DFT results

PET-MAD-S 1.6 (machine-learned potential) run on tetragonal SnCs2Cl4Br2 in I4/mmm finished: formation energy = -1.7 eV atom⁻¹
SCAN run on cubic GaTi3 in Pm-3n finished: formation energy = -0.4 eV atom⁻¹
HSE06 run on monoclinic CaWO4 (calcium tungstate) in P2/c (remark: doubtful: it includes the strain energy of another functional's geometry) finished: formation energy = -2.6 eV atom⁻¹; vs observed: CaWO4 (I41/a): formation enthalpy -1645 kJ/mol (298 K, Barin's thermochemical tables)
LDA run on monoclinic Cd2Sn2SeTe3 in Pm (remark: doubtful: it includes the strain energy of another functional's geometry) finished: formation energy = -0.2 eV atom⁻¹
rSCAN run on orthorhombic Nb3HfN4 in Pmm2 (remark: doubtful: it includes the strain energy of another functional's geometry) finished: formation energy = -1.5 eV atom⁻¹
PBEsol run on Pb2ZnSe3 in Cc finished: formation energy = -0.4 eV atom⁻¹
BEEF-vdW run on monoclinic Sn2PdAg5Mg4 in Cm (remark: doubtful: it includes the strain energy of another functional's geometry) finished: formation energy = -0.2 eV atom⁻¹
LDA run on RuO2 in Pa-3 (remark: doubtful: it includes the strain energy of another functional's geometry) finished: formation energy = -1.4 eV atom⁻¹; vs observed: RuO2 (P42/mnm): formation enthalpy -72.8 kcal/mol (298 K)